Crystal & Space group & System & Method & Remark & Result & expt. \\
\hline
CdZnGa4O8 & F-43m & +1% uniaxial strain along [001] & PET-OMAD-S (machine-learned potential) & - & energy relative to the unstrained structure 0.384 meV per atom; axial stress under uniaxial loading (tensile positive) 1.127 GPa & - \\
Cs2Pb2Br3I3 & Pmm2 & on the lattice of Cs2Pb2Cl3I3 & PBE & - & theoretical Eg (direct) 1.497 eV & Cs2Pb2Br3I3 (alloy, Pnma): band gap 2.17 eV (film, 295 K, optical absorption) \\
α-manganese telluride & - & - & PBEsol & - & magnetization M 0.00 μB/atom & - \\
In3SbSe6 & - & 2D slab & r2SCAN+rVV10 & doubtful & electron affinity 5.56 eV & - \\
ordered Cd0.5Zn0.5Se & P3m1 & at 6 GPa & PBE & - & electron band mass 0.09 m0 & - \\
Si2CGe & P3m1 & -3.6% uniaxial strain along [0001] & PET-OMat-S (machine-learned potential) & - & V/N 15.2 Å³/atom & - \\
ordered AlAs0.5P0.5 & P3m1 & +3% biaxial strain in the (10-10) plane, other dimensions held & HSE06@PBE & - & theoretical Eg (direct) 2.325 eV & - \\
Ge3C & P3m1 & - & AM05 & - & N(E) within ~0.2 eV of EF 0.138 states/eV per atom & - \\